Computed values

Q: What does r2SCAN meta-GGA give for a (0001)-oriented surface of LiCu2S2 [No. 164]?
A: The work function Φ is 5.49 eV.

Task: estimate the DD-r²SCANH result for monazite-type CaSO4 [No. 14].
Answer: energy by which the lowest direct gap exceeds the band gap with the DD-r2SCANH functional 0.00 eV

Task: estimate the r2SCAN meta-GGA result for NaYSe2 [No. 59].
Answer: density ρ 4.37 g/cm³, formation energy with respect to competing phases 32 meV/atom and atomization energy per atom 4.53 eV/atom

Task: estimate the r²SCAN+rVV10 result for K2HfSe3 [C2/m].
Answer: formation energy from the elements -1.57 eV/atom

Task: estimate the r²SCAN+rVV10 result for LiSc3Se4 [No. 139].
Answer: elongation of the crystal's equilibrium form 1.04, degree of flatness of the equilibrium particle shape 1, ⟨γ⟩_Wulff 0.626 J/m2, 5 nm particle formation energy -1.739 eV/atom and sphericity of the Wulff shape 0.81

Task: estimate the r2SCAN meta-GGA result for ErNiGeSi2 [No. 65].
Answer: density ρ 7.18 g/cm³, formation energy with respect to competing phases 19 meV/atom and electronic density of states at the Fermi level N(EF) 0.23 per eV per atom

Task: estimate the r2SCAN meta-GGA result for the (11-20) surface of corundum-type Ti2O3 [R-3c].
Answer: specific surface energy 1.44 J/m2

Task: estimate the r2SCAN meta-GGA result for a (100)-oriented surface of chalcopyrite LiInTe2 (remark: perhaps lowered by a distortion).
Answer: specific surface energy 0.44 J/m2

Q: What does r²SCAN+D4 give for Bi2SeS2 [No. 166]?
A: The shear modulus is 19 GPa and the tensile modulus is 48 GPa.

Measurements on BaSnO3 (Pm-3m) find a volume of 13.87 Å³/atom (diffraction).
Q: What does r2SCAN meta-GGA give for BaSnO3 [No. 15]?
A: The volume is 19.9 A^3/atom.

Q: What does r2SCAN meta-GGA give for the (102) surface of PbLaO [P4/nmm] (remark: on (102), N next to La, H to La and O)?
A: The NH3 dissociation barrier relative to the adsorbed molecule at the r2SCAN level is 0.89 eV, the r2SCAN activation energy for NH3 dissociation from the gas phase is 0.04 eV and the ETS(NH3 dissociation, r²SCAN) is 0.041 eV.

Q: What does r²SCAN+U give for CaV4O10 [No. 2]?
A: The volume is 12.4 A^3/atom.

Task: estimate the r2SCAN meta-GGA result for ZnBe2Te3 [Imm2].
Answer: volume 24.5 A^3/atom

Q: What does r2SCAN meta-GGA give for Hf3PtN [No. 63]?
A: The magnetization M is 0.00 μB per atom.

Task: estimate the r²SCAN+U+rVV10 result for NiSiO3 [No. 148].
Answer: computed band gap Eg 4.14 eV

Experimentally, Ag2ZnGeS4 (tetragonal, I-42m) has a band gap of 2.5 eV.
Task: estimate the DD-r²SCANH with spin-orbit coupling result for kesterite-type Ag2ZnGeS4.
Answer: computed band gap Eg 2.45 eV

Q: What does r2SCAN meta-GGA give for Sr4Zn3Ge [No. 25]?
A: The volume is 30.9 A^3/atom.

Task: estimate the r²SCAN+rVV10 result for the (110) surface of CaTm2Te4 [P2/m].
Answer: specific surface energy 0.61 J/m2

Q: What does r2SCAN meta-GGA give for the (110) surface of Co2AlO4 [Imma] (remark: may be polar)?
A: The specific surface energy is 1.73 J/m2.

Q: What does r2SCAN meta-GGA give for Y6Al2SiS14 [No. 143]?
A: The magnetization M is 0.00 μB per atom.

Q: What does r2SCAN meta-GGA give for a (210)-oriented surface of RhPtBe2 [No. 225]?
A: The work function Φ is 4.66 eV.

Task: estimate the r2SCAN meta-GGA result for olivine Lu2ZnS4.
Answer: volume 22.7 A^3/atom

Task: estimate the r2SCAN meta-GGA result for MgCoNi [No. 63].
Answer: magnetization M 0.70 μB per atom

Task: estimate the r2SCAN meta-GGA result for Li2HfWO6 [No. 146].
Answer: volume 10.6 A^3/atom